Computed values

| Compound | Symmetry | Theory | Remark | Result | observed |
|---|---|---|---|---|---|
| Br4 Cs1 K2 Tl1 | P2/m, #10 | r2SCAN+rVV10 | - | principal EFG component V_zz at the Cs site 2.65 ×10²¹ V/m²; quadrupole asymmetry parameter for cesium 0.90; Cs quadrupolar coupling constant C_Q (absolute value) 0.219 MHz; highest Cs NQR frequency 0.043 MHz; principal EFG component V_zz at the Tl site -2.56 ×10²¹ V/m²; quadrupole asymmetry parameter for thallium 0.44 | - |
| Al1 Ge1 Y1 | P-6m2, #187 | DFT-r2SCAN | - | plasma frequency ω_p 2.31 eV; rms Fermi velocity ⟨v_F²⟩^(1/2) 5.20 ×10⁵ m/s; electrical resistivity times electron MFP 50.8 ×10⁻¹⁶ Ω m² | - |
| Rh2 Sn1 | Pnma, #62 | DFT-r2SCAN | - | atomic volume 16 Å^3/atom | volume 15.94 Å³/atom (diffraction) |
| Au1 S1 Y3 | Pnma, #62 | r2SCAN+rVV10 | - | (ρλ)_max (worst transport axis) 160 ×10⁻¹⁶ Ω m² | - |
| Cu1 Ru5 Y6 | Cmmm, #65 | DFT-r2SCAN | metallic, and in good metals electrons carry most of the heat | bulk-to-shear modulus ratio 2.39; compressional wave velocity 4.72 km s⁻¹; S-wave velocity V_S 2.44 km s⁻¹; mean sound velocity v_m 2.74 km s⁻¹; Debye temperature 302 K; lower limit of lattice thermal conductivity 0.73 W/(m·K) | - |
| Al1 Ca8 Mg2 | Imm2, #44 | DFT-r2SCAN | - | width of the hyperbolic region 0.00 eV; ⟨ε_2^inter⟩ (800–2500 nm) 35 | - |
| Ag2 Pd1 Ti1 | P4mm, #99 | DFT-r2SCAN | metallic, and in good metals electrons carry most of the heat | bulk-to-shear modulus ratio 3.13; compressional wave velocity 4.32 km s⁻¹; S-wave velocity V_S 2.04 km s⁻¹; mean sound velocity v_m 2.30 km s⁻¹; Debye temperature 269 K; lower limit of lattice thermal conductivity 0.72 W/(m·K) | - |
| Hf1 S8 Zr3 | R-3m, #166 | r2SCAN+rVV10 | - | cohesive energy including spin-orbit coupling 5.82 eV/atom | - |
| TlLa3S6 | Cmc21 | r2SCAN+rVV10 | - | E above hull 61 meV/atom; E_coh per atom 5.30 eV/atom; density 5.02 g/cm3; formation energy per atom including spin-orbit coupling -1.946 eV/atom | - |
| C2 Ca1 Na2 O6 | R-3, #148 | DFT-r2SCAN | - | calculated electronic band gap 5.4 eV | - |
| Ag1 Ga1 O4 Si1 | I-4, #82 | DFT-r2SCAN | - | bulk-to-shear modulus ratio 3.06; compressional wave velocity 5.22 km s⁻¹; S-wave velocity V_S 2.49 km s⁻¹; mean sound velocity v_m 2.80 km s⁻¹; Debye temperature 346 K; lower limit of lattice thermal conductivity 0.98 W/(m·K) | - |
| RuPt2 | I4/mmm | DFT-r2SCAN | - | net spin moment 0.0 μ_B/atom | - |